Computed values

Ti$_{2}$Si$_{3}$C$_{3}$Sn$_{2}$ (R3m, #160) | LDA | cell volume per atom 15.0 Å3/atom
PdNiSi$_{2}$ (palladium nickel silicide) (Pmn2$_{1}$, #31), +1% biaxial strain in the (100) plane | LDA | DOS within ~0.2 eV of E$_{F}$ 0.284 states/eV per atom
SrCaHf$_{2}$O$_{6}$ (strontium calcium hafnium oxide) (P4/mmm, #123), on the lattice of SrCaTi2O6 | PBE | theoretical electronic band gap 3.94 eV
Mg$_{2}$SiSe$_{6}$S, two-dimensional crystal | HSE06 (remark: doubtful: the cells may differ in a second way, such as a distortion that only some of them made, so their differences needn't come from the stated change) | theoretical electronic band gap 2.05 eV
Mg$_{4}$H$_{7}$F (Amm2, #38) | PBE | hole effective mass m$_{h}$* harmonically averaged over directions 1.373 m_0
NiZnInSb (nickel zinc indium antimonide) (P3m1, #156) | PBE | a 4.242 angstrom | c 5.082 angstrom | calculated density 7.560 g cm⁻³ | mean NN distance 2.601 angstrom | minimum distance from In to its nearest neighbors 2.679 angstrom | maximum first-shell In–neighbour separation r$_{max}$ 2.852 angstrom
Al$_{6}$NP$_{2}$As$_{3}$ (P3m1, #156) | LDA | ΔE$_{f}$ -0.55 eV per atom
Sn$_{2}$Ge$_{2}$S$_{3}$Te, two-dimensional crystal | SCAN (remark: doubtful) | E$_{vac}$ − E$_{CBM}$ 4.37 eV
magnesium monoxide (MgO) (Fm$\bar{3}$m, #225), -2.4% uniaxial strain along [111] | PBE0@PBE | theoretical direct band gap 7.596 eV; vs observed: unstrained MgO (rock-salt, Fm-3m): band gap 8.0 eV (approximate value)
MgCd$_{2}$CoO$_{4}$ (magnesium cadmium cobalt oxide) (P3m1, #156) | PBE (remark: not the ground state) | largest atomic spin magnetic moment 2.365 Bohr magnetons
cubic aluminum monophosphide, +1.5% uniaxial strain along [001] | GFN1-xTB (tight binding) | cell volume per atom 21.6 Å3/atom
BN, sheet | PBE | IP 5.82 eV
half-Heusler TiNiGe | PBE | lowest Γ-point phonon frequency excluding acoustic modes (imaginary reported as negative) 234.8 cm^-1
rhombohedral LaAlO3 (R-3c) | PBEsol | static dielectric constant ε$_{0}$ 26.6; vs observed: static permittivity 24 (single crystal, 300 K, at 10 GHz)
CSn$_{9}$ (I$\bar{4}$, #82) | SevenNet-l3i5 (machine-learned potential) | C$_{44}$ 10.93 GPa | polycrystalline Poisson's ratio ν (Hill average) 0.402 | longitudinal sound velocity v$_{l}$ (polycrystalline) 3.146 km/s | transverse acoustic velocity v$_{T}$ in polycrystalline form 1.273 km/s | Debye temperature Θ$_{D}$ from the average sound velocity 136.4 K
lead(II) metasilicate (PbSiO$_{3}$) (Pm$\bar{3}$m, #221) | r2SCAN | cell volume per atom 10.2 Å3/atom; vs observed: PbSiO3 (P2/c): volume 14.93 Å³/atom (diffraction)
In$_{3}$GaAs$_{3}$Sb (Pm, #6) | vdW-DF-C09 | cell volume per atom 29.0 Å3/atom
LaPbAlTiO$_{6}$ (F$\bar{4}$3m, #216) | PBE | ΔE$_{f}$ -2.79 eV per atom
LiVMo2O8 (C2/c) | PBE+U | ΔE$_{f}$ -2.22 eV per atom
CdSiNSb (P3m1), at 0.5 GPa | r2SCAN | (V − V$_{0}$)/V$_{0}$ -0.698 %
Ge$_{7}$C (P$\bar{4}$3m, #215), +1.5% biaxial strain in the (001) plane | PBE | DOS within ~0.2 eV of E$_{F}$ 0.105 states/eV per atom
zinc orthosilicate (Zn$_{2}$SiO$_{4}$) (Pbam, #55) | PBEsol | theoretical electronic band gap 2.30 eV; vs observed: Zn2SiO4 (willemite, R-3): band gap 5.4 eV
Na$_{4}$MgTe$_{2}$Cl$_{2}$ (I4/mmm, #139), -2.25% uniaxial strain along [110], other dimensions held | HSE06 (remark: doubtful: the step to a band edge, which was taken from another method's bands, may not hold here) | theoretical electronic band gap 1.40 eV
Ga$_{2}$AlPAs$_{2}$ (Cm, #8) | GFN1-xTB (tight binding) | B$_{0}$ 60 GPa